Computed values

Compound; Space group; Case; Theory; Remark; Result; measured
NbCoAl; Amm2; -1% uniaxial strain along [010]; PBEsol; -; "cell parameter a 7.887 Å; cell length b 4.927 Å; cell parameter along the c axis 8.395 Å; density ρ 7.281 g/cm³; nearest-neighbor distance averaged over all atoms 2.484 Å; d_min(Nb–first shell) 2.689 Å"; -
PtGe2; Pnnm; -; PET-OMat-S (machine-learned potential); -; cell volume per atom 18.2 Å3/atom; volume = 17.39 Å³/atom (diffraction)
HfZrBr8; P2; -; PBE+D3(BJ); -; formation energy from the elements -1.65 eV atom⁻¹; -
wurtzite BAs; P63mc; -; GW (G0W0 from PBE); -; calculated direct gap Eg,dir 2.751 eV; BAs (zinc blende, F-43m): smallest direct gap = 4.12 eV (300 K, spectroscopic ellipsometry)
InPtAgGa; F-43m; -; r2SCAN; -; average Fermi velocity 7.829 10⁵ m/s; -
W3MoS8; Pmm2; -; GFN1-xTB (tight binding); -; electron effective mass m* 0.82 m0; -
ordered InSe0.5S0.5; R3m; (0001) biaxial strain, ε = -0.75%; PBE+D3(BJ); -; calculated direct gap Eg,dir 0.619 eV; -
Pb2HfTiO6; Pmm2; -; MACE-MPA-0 (machine-learned potential); without LO-TO splitting; highest phonon wavenumber at q = 0 (without LO–TO splitting) 690 cm^-1; -